First-principles data

compound & space group & system & lab value & method & result \\
\hline
cubic HfAuCuIn & F-43m & - & - & r2SCAN & density 13.02 g cm⁻³; avg. NN distance rNN 2.841 Å; a-axis length 6.561 Å; avg. NN distance at the Au site (8 neighbors) 2.841 Å \\
monoclinic GeC2O4 & C2/c & - & - & r2SCAN+rVV10 & density 3.028 g cm⁻³; avg. NN distance rNN 1.362 Å; a-axis length 10.25 Å; b-axis lattice constant 5.130 Å; unit-cell parameter c 8.242 Å; conventional unit cell angle β 125.6 deg \\
CsRbOsO4 & I-4 & I-4 order with 78% unlike pairs & - & HSE06 & density 4.022 g cm⁻³; avg. NN distance rNN 2.110 Å; a-axis length 6.742 Å; unit-cell parameter c 25.75 Å \\
tetragonal Cu2ScAlSe4 & I-42m & - & - & r2SCAN & density 4.674 g cm⁻³; avg. NN distance rNN 2.429 Å; a-axis length 5.763 Å; unit-cell parameter c 11.02 Å; avg. NN distance at the Sc site (4 neighbors) 2.590 Å \\
B2 iron monosilicide & - & - & FeSi (P213): density 6.1 g/cm³ (300 K); FeSi (Pm-3m): a = 2.77 Å (film, X-ray diffraction) & PBEsol & density 6.828 g cm⁻³; avg. NN distance rNN 2.367 Å; a-axis length 2.733 Å; closest interatomic contact involving iron 2.367 Å \\
Fe3Si4 & C2/m & spins alternating (010) planes & - & r2SCAN & density 5.108 g cm⁻³; avg. NN distance rNN 2.341 Å \\
tetragonal EuAgAl3 & I4mm & - & - & PBEsol & density 5.572 g cm⁻³; avg. NN distance rNN 2.682 Å; a-axis length 4.257 Å; unit-cell parameter c 11.21 Å; avg. NN distance at the Eu site (16 neighbors) 3.392 Å \\
ZrSn2S6 & P-3m1 & - & - & r2SCAN+D3(BJ) & density 4.208 g cm⁻³; avg. NN distance rNN 2.567 Å; a-axis length 3.663 Å; unit-cell parameter c 17.69 Å; avg. NN distance at the S site (3 neighbors) 2.567 Å \\
monoclinic Na2CdGeSe3Te & Cm & - & - & r2SCAN & density 4.364 g cm⁻³; avg. NN distance rNN 2.568 Å; a-axis length 8.232 Å; b-axis lattice constant 8.263 Å; unit-cell parameter c 7.121 Å; conventional unit cell angle β 110.6 deg \\
rhombohedral Ba6Mn2N6O & R-3 & - & - & PBEsol & density 5.689 g cm⁻³; avg. NN distance rNN 2.138 Å; a-axis length 7.883 Å; unit-cell parameter c 16.82 Å; avg. NN distance at the Mn site (3 neighbors) 1.678 Å \\
rhombohedral Ca3CdO4 & R-3m & - & - & r2SCAN & density 4.500 g cm⁻³; avg. NN distance rNN 2.386 Å; a-axis length 3.397 Å; unit-cell parameter c 65.70 Å; avg. NN distance at the Ca site (6 neighbors) 2.393 Å \\
ZnMoN2 & P-6m2 & - & - & r2SCAN & density 7.866 g cm⁻³; avg. NN distance rNN 2.096 Å; a-axis length 2.897 Å; unit-cell parameter c 22.00 Å \\